Simulation summary

Within HSE06@PBE, Li2TaAsO6 (R3, rhombohedral) is found to have a theoretical lowest direct bandgap of 4.815 eV.

RhPt (P4/mmm, tetragonal) (-1.6% biaxial strain in the (110) plane) was studied in CHGNet 0.3.0 (machine-learned potential), where its E_strain equals 3.505 meV per atom and its half-trace of the in-plane stress tensor (compression negative) equals -2.366 GPa.

BiAsCr2O6 (R3, rhombohedral) was studied in DFT-r2SCAN, where its largest on-site spin moment equals 2.897 Bohr magnetons.

Within PET-OMat-S (machine-learned potential), RuCuAl4 (P4/nmm, tetragonal) (+1% biaxial strain in the (001) plane) is found to have a lowest q = 0 optical phonon frequency ν_opt (minus sign if imaginary) of -27.23 1/cm.

Nb2O5 (diniobium pentoxide) (Cm, monoclinic) was studied in DFT-PBE, where its hole conductivity effective mass (directional harmonic mean) equals 2.033 m0.

Within PET-MAD-S 1.6 (machine-learned potential), PdIn (Pm-3m, cubic) (-1% uniaxial strain along [001]) is found to have a lowest q = 0 optical phonon frequency ν_opt (minus sign if imaginary) of 131.7 1/cm.

Within MACE-MPA-0 (machine-learned potential), InGaBN3 (Cm, monoclinic) (remark: without LO-TO splitting) is found to have a maximum zone-center phonon frequency (no LO-TO splitting) of 962 1/cm.

zinc blende ZnS (F-43m, cubic) (-1% biaxial strain in the (001) plane) was studied in DFT (LDA), where its static εr equals 8.7. In experiments on unstrained ZnS (β, F-43m), the static permittivity is 8.3.

Within r2SCAN+rVV10, WMo3S3Te5 (Cm) is found to have an average volume per atom of 22.9 Å3/atom.

Within PBE+D3, BiSbTe3 (Cm, monoclinic) (remark: doubtful) is found to have a density of states N(E) averaged over approximately EF ± 0.2 eV of 0.048 states/eV per atom.

Sn3N4 (tritin tetranitride) (I-43d, cubic) was studied in rev-vdW-DF2 (remark: without LO-TO splitting), where its maximum zone-center phonon frequency (no LO-TO splitting) equals 667 1/cm.

Within PBE+D3(BJ), Sb2Se2Te (R-3m, rhombohedral) (-1% biaxial strain in the (0001) plane) is found to have an a-axis lattice constant of 4.068 Å, a unit-cell edge length c of 28.90 Å, a crystal density of 6.365 g/cc, an average nearest-neighbor distance of 2.871 Å, a shortest center-to-vertex distance in the Te coordination polyhedron of 3.124 Å and a maximum distance from Te to its first-shell neighbors of 3.124 Å. Experiment gives unstrained Sb2Se2Te (tetradymite type, R-3m) a = 4.115 Å.

Within DFT-PBE, PbSnO2S (P4/mmm, tetragonal) (at 3 GPa) is found to have a density of states N(E) averaged over approximately EF ± 0.2 eV of 0.035 states/eV per atom.

Within DFT-r2SCAN, HfTi2V2N5 (R-3m, rhombohedral) (-0.8% uniaxial strain along [0001]) is found to have an average transverse strain of 0.257 %.

Within MACE-MPA-0 (machine-learned potential), K3PCl6 (Fm-3m, cubic) is found to have a heat of formation of -1.43 eV per atom.

Within rev-vdW-DF2, FeMnAsCl (Pmm2, orthorhombic) is found to have a crystal density of 5.229 g/cc, an average nearest-neighbor distance of 2.376 Å, an a-axis lattice constant of 3.207 Å, a cell parameter along the b axis of 3.745 Å, a unit-cell edge length c of 5.848 Å and a ⟨dNN⟩ (Mn site, 8-fold coordination) of 2.432 Å.

Within DFT-PBEsol, LaNi2Ge2 (I4/mmm, tetragonal) (-0.5% uniaxial strain along [001]) is found to have an a-axis lattice constant of 4.160 Å, a unit-cell edge length c of 9.737 Å, a crystal density of 7.914 g/cc, an average nearest-neighbor distance of 2.531 Å, a shortest center-to-vertex distance in the Ni coordination polyhedron of 2.364 Å and a maximum distance from Ni to its first-shell neighbors of 2.364 Å. When unstrained LaNi2Ge2 (ThCr2Si2-type body-centred tetragonal, I4/mmm) is measured, a = 4.186, c = 9.904 Å (300 K, powder XRD).

VAl (P-6m2, hexagonal) was studied in DFT-PBEsol, where its average volume per atom equals 14.2 Å3/atom.

Within DFT-PBE, MgGeNAs (P3m1) (on the lattice of MgGeNSb) is found to have a theoretical band gap of 0.57 eV.

A sheet of VOBr was studied in r2SCAN+rVV10, where its electron affinity (EA) equals 5.31 eV.

HfPd2 (I4/mmm) was studied in DFT-PBE, where its a-axis lattice constant equals 3.428 Å, its unit-cell edge length c equals 8.770 Å, its crystal density equals 12.61 g/cc, its average nearest-neighbor distance equals 2.805 Å, its shortest center-to-vertex distance in the Pd coordination polyhedron equals 2.805 Å and its maximum distance from Pd to its first-shell neighbors equals 2.973 Å. Measurements on it find a = 3.399, c = 8.658 Å (MoSi2 type).

Within DFT (LDA), an atomically thin sheet of ReMoO6 (remark: doubtful) is found to have a work function of 6.32 eV.

Within PBE+D3(BJ), WSSe (Cm, monoclinic) (+1.6% biaxial strain in the (100) plane) is found to have an a-axis lattice constant of 25.50 Å, a cell parameter along the b axis of 3.267 Å, a unit-cell edge length c of 5.654 Å, a crystal density of 8.523 g/cc, an average nearest-neighbor distance of 2.459 Å and a shortest center-to-vertex distance in the S coordination polyhedron of 2.410 Å.

Within PBE+D3(BJ), cinnabar-type mercury monoxide (+1.5% biaxial strain in the (0001) plane, other dimensions held) is found to have a theoretical lowest direct bandgap of 1.359 eV.